Simulation summary

Crystal & Symmetry & System & Functional & Remark & V/N [Å³ per atom] & experiment \\
\hline
orthorhombic CsRbLi₂I₄ & Imm2, #44 & biaxially strained by +1% in the (100) plane & r2SCAN meta-GGA & - & 42.2 & - \\
hexagonal Mg₃Ir₂RhAl₃ & P6̄2m, #189 & - & r2SCAN+SOC & - & 15.4 & - \\
InSnSb & P63mc & - & PET-OMAD-S (machine-learned potential) & - & 29.0 & - \\
monoclinic barium pernitride & C2/c, #15 & - & HSE06 hybrid DFT & - & 18.5 & volume = 18.39 Å³/atom (295 K, diffraction) \\
RbLaSe2 & P-3m1 & - & GGA-PBEsol & - & 33.5 & RbLaSe2 (R-3m): volume = 33.60 Å³/atom (153 K, diffraction) \\
trigonal SnGe₅Se₅Te & P3m1, #156 & 1 GPa & GGA-PBEsol & - & 22.9 & - \\
purple plague (AuAl₂) & Fm3̄m, #225 & - & GGA-PBEsol & - & 18.0 & volume = 18.00 Å³/atom (diffraction) \\
zinc blende copper(I) bromide & - & 0.5 GPa & GFN1-xTB (tight binding) & - & 24.3 & CuBr (F-43m) at ambient pressure: volume = 23.09 Å³/atom (diffraction) \\
monoclinic Sr₂ZrTiO₆ & C2/m, #12 & biaxially strained by -1.6% in the (001) plane & rMS-RPBEl & - & 13.0 & - \\
tetragonal KRb₃Pt₂H₄ & P4̄m2, #115 & under uniaxial strain of -1.6% in the [100] direction & WC & - & 25.1 & - \\
rhombohedral BaBi₂O₄ & R3̄m, #166 & - & r2SCAN+D3(BJ) & - & 20.3 & - \\
monoclinic CaThI₄Br₂ & C2, #5 & - & r2SCAN+D4 & - & 42.5 & - \\
trigonal TiSiC₂ & P3m1, #156 & under uniaxial strain of -3% in the [0001] direction & r2SCAN meta-GGA & - & 11.5 & - \\
GeV3C3Sn & Amm2 & - & HISS & - & 14.3 & - \\
NaIn2GaF6 & Fm-3m & - & optB88-vdW & - & 15.2 & - \\
rhombohedral Pb₃ZnSe₂Te₂ & R3m, #160 & - & HSE06 hybrid DFT & - & 30.3 & - \\
Cd3PbSe4 & Pm-3m & - & GGA-PBEsol & - & 23.8 & - \\
δ′-dititanium nitride & I4₁/amd, #141 & biaxially strained by -1% in the (001) plane & GFN1-xTB (tight binding) & - & 12.1 & unstrained Ti2N (I41/amd): volume = 12.58 Å³/atom (diffraction) \\
AlB2-type zirconium diboride & P6/mmm, #191 & - & rMS-RPBEl & - & 10.3 & volume = 10.18 Å³/atom (diffraction) \\
tetragonal Mn₄Al₃Si & P4/mmm, #123 & - & GGA-PBEsol & - & 12.0 & - \\
orthorhombic NbWMo₄ & Cmmm, #65 & - & r2SCAN meta-GGA & - & 16.0 & - \\
rhombohedral Sc₂YAl₂N₅ & R3m, #160 & biaxially strained by +3% in the (0001) plane & DFT-LDA & - & 10.9 & - \\
orthorhombic La₂SeS₃ & Imm2, #44 & - & r2SCAN meta-GGA & - & 27.3 & - \\
hexagonal LaCuSn & P6₃mc, #186 & - & r2SCAN meta-GGA & doubtful: this method may have relaxed the cell to another structure than the given one & 25.2 & - \\
rhombohedral Cd₄ZnSTe₄ & R3m, #160 & biaxially strained by -1.5% in the (112̄0) plane & PET-MAD-S 1.6 (machine-learned potential) & - & 31.2 & - \\
orthorhombic Ca₂Co₂AgAuGe₄ & C222, #21 & - & PET-OMat-S (machine-learned potential) & not the ground state & 18.8 & - \\
SrTiF5 & C2/c & - & PET-OMat-S (machine-learned potential) & - & 17.0 & - \\
tetragonal Hf₅In & P4/mmm, #123 & - & PET-MAD-S 1.6 (machine-learned potential) & - & 22.0 & - \\
cubic AuCu₄Sn & F4̄3m, #216 & - & MS1 & - & 13.8 & - \\
orthorhombic Sr₄SSe₃ & Pmmm, #47 & - & rMS-RPBEl & - & 31.3 & - \\
RuAu & Fddd & - & OFR2 & - & 15.1 & - \\
V3Zn6AlGa2 & C2/m & - & r2SCAN meta-GGA & - & 13.7 & - \\